DFT results

compound, space group, system, theory, result, measured
CoNiCu, I4mm, -, PBEsol, average volume per atom 10.7 Å³ per atom, -
VNbTe4, -, 2D form, PBE, net magnetization 0.28 μB per atom, -
Ni2AgSn, Fm-3m, -1.5% uniaxial strain parallel to [111], LDA, "DOS near EF (about ±0.2 eV) 0.536 states/eV per atom; ⟨vF⟩ 6.402 10⁵ m/s; energy difference ΔE with respect to the unstrained lattice 2.243 meV per atom; uniaxial stress (+ tensile, − compressive) -3.636 GPa", -
YLuAl2O6, I-42m, external pressure of 20 GPa, PET-OMat-S (machine-learned potential), lowest optical phonon frequency at Γ (imaginary shown as negative) -185.4 cm^-1, -
Hf2NbN2, R3m, -, PBE, ρ 11.80 g/cm^3; average distance from each atom to its closest neighbor 2.243 Å; cell length a 3.184 Å; unit cell dimension c 22.99 Å; average distance from the Nb site to its 3 nearest neighbors 2.219 Å, -
InAlN2, P3m1, -, LDA, formation energy from the elements -0.86 eV per atom, -
nickeline (NiAs), -, -2.4% isotropic strain within the (0001) plane, SevenNet-0 (machine-learned potential), energy difference ΔE with respect to the unstrained lattice 10.05 meV per atom; mean in-plane normal stress in the tension-positive convention -4.614 GPa, -
Mg2CdZn5O8, Cm, +0.5% isotropic strain within the (001) plane, LDA, average volume per atom 12.0 Å³ per atom, -
zinc-blende GaN, F-43m, +2.4% isotropic strain within the (001) plane, HSE06@PBE, calculated Eg^dir 2.713 eV, unstrained GaN (F-43m): band gap = 3.28 eV
GaAlAsSb, P3m1, -, PBE, average volume per atom 26.7 Å³ per atom, -
β-quartz SiO2, -, -3% isotropic strain within the (0001) plane, MACE-MPA-0+D3(BJ) (machine-learned potential), energy difference ΔE with respect to the unstrained lattice 11.64 meV per atom; mean in-plane normal stress in the tension-positive convention -4.479 GPa, -
CoNi3GeSi3, Pm, +2% biaxial strain in the (001) plane, MACE-MPA-0 (machine-learned potential), average volume per atom 12.6 Å³ per atom, -